Calculated properties

## GeH3Cl [Cmc21], at 1 GPa
r2SCAN+D3(BJ) results
volume per atom: 14.3 Å3/atom

## Zr₂Ti₂S₇Se [#8], at 4 GPa
GGA-PBEsol results
volume per atom: 19.5 Å3/atom

## Sb6S2Te7 [C2/m]
r2SCAN+D3(BJ) results
volume per atom: 31.0 Å3/atom

## Na₂H₄InO₄I [#129]
SevenNet-l3i5+D3(BJ) (machine-learned potential) results
volume per atom: 14.2 Å3/atom

## Mg₄Pt₃In [#123]
r2SCAN meta-GGA results
volume per atom: 16.8 Å3/atom

## La5ScP6 [C2/m]
GGA-PBEsol results
volume per atom: 25.3 Å3/atom

## Ni₂PdSn₂ [#156], biaxial ε∥ = +0.5%, (0001) plane
r2SCAN meta-GGA results
volume per atom: 16.4 Å3/atom

## Ni2Se [Cmcm]
r2SCAN+rVV10 results
volume per atom: 15.2 Å3/atom

## Ca₂Rh₃Pt [#166], at 2.5 GPa
GGA-PBEsol results
volume per atom: 17.2 Å3/atom

## Nb₂Mn₃Rh [#194]
HSE06 hybrid DFT results
volume per atom: 13.4 Å3/atom

## α-tantalum
r2SCAN+SOC results
volume per atom: 18.0 Å3/atom
measured: volume = 18.01 Å³/atom (diffraction)

## La₃NbO₇ [#62]
HSEsol results
volume per atom: 14.7 Å3/atom
measured: volume = 14.94 Å³/atom (diffraction)

## Ti₃Co₅ [#65], +1% uniaxial strain parallel to [001]
GGA-PBEsol results
volume per atom: 11.8 Å3/atom

## Hg₂Zn₂Se₃Te [#5]
PET-OMAD-S (machine-learned potential) results
volume per atom: 26.7 Å3/atom

## C₁₄H₈S₆ [#14], at 4 GPa
HSE06+D3(BJ) results
remark: doubtful: the cell isn't fully relaxed
volume per atom: 10.7 Å3/atom
measured: C14H8S6 (P21/c) at ambient pressure: volume = 13.42 Å³/atom (298 K, diffraction)

## Ru₂MoAl₇Co [#8]
HSE06 hybrid DFT results
volume per atom: 14.1 Å3/atom

## Pt₃AgCu₂Al₂ [#47]
GGA-PBEsol results
volume per atom: 13.9 Å3/atom

## Ag₂CdSiSTe₃ [#8], Cm ordering, 50% unlike pairs
HSE06 hybrid DFT results
volume per atom: 29.4 Å3/atom

## NiAs-type niobium monosulfide [#194], -1.5% uniaxial strain parallel to [11-20]
r2SCAN meta-GGA results
volume per atom: 15.5 Å3/atom
measured: unstrained NbS (P63/mmc): volume = 15.42 Å³/atom (diffraction)

## Ba₂PbSi₂O₇ [#139], at 10 GPa
r2SCAN meta-GGA results
volume per atom: 11.6 Å3/atom

## Ge₄SPoTe₂ [#42], biaxial ε∥ = +2.4%, (001) plane
r2SCAN meta-GGA results
volume per atom: 28.1 Å3/atom

## Fe₂Au₃Ge [#194]
SevenNet-l3i5 (machine-learned potential) results
remark: doubtful: it relaxed to a cell whose proportions differ from the given one's by over 8%
volume per atom: 18.0 Å3/atom

## TiAg [#74]
EAM (force field) results
volume per atom: 17.7 Å3/atom
measured: TiAg (P4/mmm): volume = 17.17 Å³/atom (diffraction)

## InSnO₃ [#162]
r2SCAN+rVV10 results
volume per atom: 17.0 Å3/atom